Q: What does LDA give for cubic Co₃Fe (Pm-3m)?
A: The electronic DOS in a window of about ±0.4 eV centered on the Fermi energy is 1.359 states/eV per atom, the DOS spin polarization near EF is -31.93 % and the maximum site-projected spin moment is 2.486 μ_B.

Task: estimate the GGA-PBEsol result for tetragonal IrGa₃ (P4₂/mnm).
Answer: volume 17.5 Å^3/atom

Q: What does GGA-PBEsol give for a (110) slab of ordered PtCd₀.₅Zn₀.₅ (~8 Å thick)?
A: The lattice parameter along the a axis is 4.100 Å, the unit-cell parameter b is 7.295 Å, the ⟨dNN⟩ is 2.641 Å and the thickness t measured between outermost atomic centres is 6.557 Å.

Task: estimate the revTPSS result for monoclinic NiAuAg₆In₄ (Cm).
Answer: electronic DOS in a window of about ±0.4 eV centered on the Fermi energy 0.356 states/eV per atom

As measured, Te (hexagonal, P3121) has a work function of 4.95 eV.
Q: What does r²SCAN give for the trigonal tellurium(10-11) surface (P3₁21) (14.8 Å thick layer)?
A: The vacuum work function is 5.36 eV.

In the lab, Ga2AlN3 (alloy, P63mc) shows a band gap of 4.09 eV (film, photoluminescence peak).
Task: estimate the PBE+D3 result for Sn substituting for Ga (site 3 of 4) in Ga2AlN3 (P3m1) (1 in 16).
Answer: calculated largest energy gap near the Fermi level 2.287 eV and calculated HOMO-LUMO energy gap ΔEHL 0.000 eV

Task: estimate the r²SCAN result for a (100) slab of protactinium diantimonide (t ≈ 9 Å, outermost Sb atoms replaced with P).
Answer: E_vac − E_VBM 4.44 eV

Task: estimate the rigid-ion Morse (force field) result for BaSr2Sn3O9 (P-3m1) (remark: doubtful: the cell and its end members may not have kept one structure).
Answer: energy of mixing ΔE_mix (reference states: BaSnO₃ and SrSnO₃, both in space group Pm-3m) 1.406 meV atom⁻¹

Task: estimate the LDA result for a Si atom occupying an Al lattice site in G-phase MnAl₁₂ (on 1 of 24 sublattice sites) (remark: doubtful: it includes the strain energy of another functional's geometry).
Answer: ΔE_sub 0.26 eV

In the lab, Sb2Se3 (orthorhombic, Pbnm setting, Pnma) shows an ionisation energy of 5.13 eV ((100) face, XPS valence band edge and secondary electron cut-off).
Q: What does LDA give for a nanosheet of orthorhombic antimony triselenide (layer count 1)?
A: The E_vac − E_VBM is 5.23 eV.

Task: estimate the rVV10 result for hexagonal FeNbS₄ (P-6m2).
Answer: lattice parameter along the a axis 3.303 Å and unit cell dimension c 11.72 Å

Task: estimate the rev-vdW-DF2 result for monoclinic ordered ScGeSbTe₁.₅Se₂.₅ (Pm).
Answer: energy of mixing ΔE_mix (reference states: ScGeSbTe₄ and ScGeSbSe₄, both in space group R3m) -3.238 meV atom⁻¹

Q: What does rVV10 give for a nanosheet of orthorhombic iron oxychloride (Pmmn) (2 monolayers) (remark: not the ground state)?
A: The magnetization M is 1.34 μ_B/atom.

Task: estimate the GGA-PBEsol result for the trigonal TaGeSi(0001) surface (P3₂12) (8.9 Å thick layer).
Answer: γ_surf 2.29 J/m²

Q: What does GGA-PBEsol give for K2MnF4 (I4/mmm)?
A: The volume is 16.2 Å^3/atom.

Q: What does r²SCAN give for the orthorhombic MgPb(100) surface (Pmma) (16.0 Å thick layer) (remark: doubtful: the cells may differ in a second way, such as a distortion that only some of them made, so their differences needn't come from the stated change)?
A: The vacuum work function is 3.77 eV.

Experiment gives bulk HfO2 (monoclinic, P21/c) a smallest direct gap of 5.61 eV (powder, 300 K, diffuse reflectance).
Task: estimate the GGA-PBE result for the t-hafnia(100) surface (8.8 Å thick layer).
Answer: calculated direct gap Eg,dir 3.292 eV

Task: estimate the vdW-DF-cx result for Ge substituting for Al in wurtzite AlN (P63mc) (1 in 24) (remark: doubtful: it includes the strain energy of another functional's geometry).
Answer: ΔE_sub 4.98 eV

Task: estimate the SCAN result for the B2 ScRh(110) surface (Pm-3m) (11.3 Å thick layer) (remark: doubtful: it includes the strain energy of another functional's geometry).
Answer: γ_surf 1.79 J/m²

In experiments on Gd2BiO2 (I4/mmm), a = 3.918 Å (powder).
Task: estimate the GGA-PBEsol result for tetragonal Gd₂BiO₂ (I4/mmm).
Answer: lattice parameter along the a axis 3.873 Å, unit cell dimension c 13.49 Å, ρ 9.117 g/cm³, ⟨dNN⟩ 2.503 Å and minimum nearest-neighbour distance 2.245 Å

Q: What does r²SCAN give for the monoclinic PbZnO₂(010) surface (P2₁/m) (5.5 Å thick layer)?
A: The E_vac − E_VBM is 5.30 eV.

Q: What does HSE06@PBE give for a nanosheet of orthorhombic ordered WS₀.₅Se₁.₅ (Pmn2₁) (3 monolayers) (remark: doubtful)?
A: The E_vac − E_VBM is 5.46 eV.

Q: What does vdW-DF-cx give for a nanosheet of hexagonal boron nitride (P-6m2) (2 monolayers)?
A: The mh* (harmonic average over directions) is 1.375 m_0.

Experiment gives bulk Hf3SeS5 (alloy, P-3m1) a band gap of 1.73 eV (300 K, optical absorption edge).
Task: estimate the LDA result for a nanosheet of trigonal Hf₃SeS₅ (P31m) (2 monolayers).
Answer: calculated energy band gap 0.84 eV

Task: estimate the GGA-PBE result for monoclinic ordered GeS₀.₅Te₀.₅ (Cm).
Answer: lattice parameter along the a axis 7.469 Å, unit-cell parameter b 4.030 Å and unit cell dimension c 6.891 Å

Q: What does LDA give for monoclinic CsAlS₂ (C2/c)?
A: The volume is 28.3 Å^3/atom.

Q: What does HSE06@PBE give for the orthorhombic hafnium silicate(010) surface (Cmmm) (6.6 Å thick layer)?
A: The E_vac − E_VBM is 8.57 eV.

Q: What does LDA give for Ga2AsBi (P3m1)?
A: The volume is 26.8 Å^3/atom.

Q: What does MACE-MPA-0 (machine-learned potential) give for tetragonal Mg₂PtAg (P4/mmm)?
A: The G_VRH is 33.07 GPa, the Young's modulus E in the Hill approximation is 86.96 GPa, the elastic tensor component C11 is 103.5 GPa, the elastic tensor component C12 is 58.98 GPa, the elastic tensor component C13 is 69.76 GPa and the elastic tensor component C33 is 101.1 GPa.

Task: estimate the GGA-PBE result for Ti2FeCo (P4/mmm).
Answer: magnetization M 0.22 μ_B/atom

Task: estimate the GGA-PBEsol result for the trigonal YNaOS(11-20) surface (P3m1) (6.4 Å thick layer).
Answer: calculated energy band gap 2.59 eV

In the lab, AuSn4 (η, PtSn4 type, Aea2) shows a formation enthalpy of -39.5 kJ/mol.
Task: estimate the rev-vdW-DF2 result for η-AuSn4 (Ccce) (remark: doubtful: it includes the strain energy of another functional's geometry).
Answer: ΔHf -0.06 eV atom⁻¹